DFT results

We ran HSE06 hybrid DFT on the (010) facet of ordered Ta0.25Nb0.75As0.5P0.5 in Cm, #8 (film 8.4 angstroms in thickness) and found that its E_vac − EF is 4.64 eV.
We ran DFT (PBEsol) on the (100) facet of LaAuO3 in P2_1/m, #11 (film 15.3 angstroms in thickness) and found that its specific surface energy is 0.62 J/m².
When MoN in Cmcm is calculated with DFT (PBEsol), the volume per atom is 9.8 Å^3/atom. As measured, MoN (P63mc) has a volume of 10.01 Å³/atom (diffraction).
We ran MACE-MPA-0 (machine-learned potential) on WTiSi2 in Pmn2_1, #31 (remark: doubtful: it relaxed to a cell whose proportions differ from the given one's by over 8%) and found that its volume per atom is 14.4 Å^3/atom.